Computed values

phosphorus in No. 12; r2SCAN+D4; formation energy: 0.2 eV per atom [experiment: P (red): formation enthalpy -0.1821 eV/atom (298 K, relative to white phosphorus)]
Ni3Cu13 in No. 229; r2SCAN; shear modulus: 60 GPa; Young's modulus: 162 GPa
ordered Hg0.75Cd0.25Te in No. 215; r2SCAN+rVV10; bulk modulus: 43 GPa
SrAuIn3 in No. 107, (2 1 3) slab; r2SCAN; surface energy: 0.7 J/m²
Sc7Mn6Ge8 in No. 139; r2SCAN; largest atomic moment: 3.59 μB; magnetisation: 0.01 T; size of the spin polarisation at Fermi level: 8 %; lead of parallel spins over the best other order: -66 meV per magnetic atom
monoclinic silver(II) oxide; r2SCAN; calculated band gap: 0.2 eV [experiment: band gap 0.7 eV (monoclinic)]
CaMnGe in P4/nmm; r2SCAN; volume: 21 Å³ per atom [experiment: volume 21.68 Å³/atom (diffraction)]
half-Heusler ZrIrAs; derived from the RPA on a second structure type (on r2SCAN's orbitals); absolute RPA energy difference from the ZrBeSi-type form: 231 meV per atom
Rb2Th2Te5 in Cmce; r2SCAN+rVV10; shear modulus: 15 GPa; Young's modulus: 39 GPa
Heusler Co2TaGa; r2SCAN+DMFT at 600 K with a fixed double counting; magnetic ions' share of the states at the poorer edge of the gap by DMFT, taken as 0 if there is no gap or a wide band sets it: 0.00 %; mean lasting moment of the Co atoms by DMFT: 0.42 μB
Si2Se in Pmmn; rev-vdW-DF2; density: 3.41 g/cm³; energy above competing phases: 135 meV/atom
Li4WO5 in No. 79; r2SCAN; density: 5.49 g/cm³; energy above competing phases: 31 meV/atom; cohesive energy: 5.20 eV/atom
urea (CH4ON2) in No. 113; HSE06; calculated least direct gap: 6.65 eV [experiment: optical gap 6.18 eV (optical data)]
C15 PrOs2; r2SCAN; density: 15.21 g/cm³; energy above competing phases: 39 meV/atom; states at Fermi level: 1.14 per eV per atom
Ni2GeP in No. 57, (1 0 1) slab, without spin polarization; r2SCAN; surface energy: 1.3 J/m²
Al11O15N in No. 1; r2SCAN; density: 3.69 g/cm³; energy above competing phases: 53 meV/atom; cohesive energy: 6.35 eV/atom